According to HSE, kesterite Cu2ZnSnSe4 [I-4] (uniaxially strained by -3% along [001]) has a theoretical smallest direct gap of 0.734 eV. Experiment gives unstrained Cu2ZnSnSe4 (I-4) a band gap of 1.0 eV.
At the HSE level, antiperovskite Mn4N [Pm-3m] shows a volume of 13.5 Å³/atom. When Mn4N (Pm-3m) is measured, the volume is 11.57 Å³/atom (diffraction).
According to rVV10, orthorhombic CuSiO3 [Pmma] ((001) biaxial strain, ε = +1%) (remark: not the ground state) has a lowest optical phonon at the zone centre (negative if imaginary) of 46.82 cm⁻¹.
According to PET-MAD-S 1.6 (machine-learned potential), orthorhombic Pt2CuB [Imma] has a volume of 12.6 Å³/atom.
At the GGA-PBEsol level, HfOSe [P4/nmm] shows a volume of 14.3 Å³/atom.
At the HSE level, kesterite Cu2ZnGeS4 [I-4] (remark: without LO-TO splitting) shows a highest zone-center phonon frequency of 382 cm-1.
At the GGA-PBEsol level, orthorhombic AsTaO4 [Cmc21] (remark: without LO-TO splitting) shows a highest zone-center phonon frequency of 905 cm-1.
According to GGA-PBEsol, tetragonal TiTaWRu [P4mm] has a phonon-limited resistivity at 300 K of 10.0 μΩ cm.
At the SG4 level, AgBSSe [I212121] (remark: doubtful: it includes the strain energy of another functional's geometry) shows a formation energy of -0.15 eV/atom.
According to LDA, orthorhombic B4PAsSb2 [Amm2] has a mean electron effective mass of 0.31 m_e.
At the r²SCAN level, monoclinic GaAl2BSb4 [Pm] shows a theoretical band gap of 0.43 eV.
According to r²SCAN, monoclinic Cu2CdSnSTe3 [Cm] has a shortest distance from Cu to its first shell of neighbours of 2.289 Å and a longest distance from Cu to its first shell of neighbours of 2.289 Å.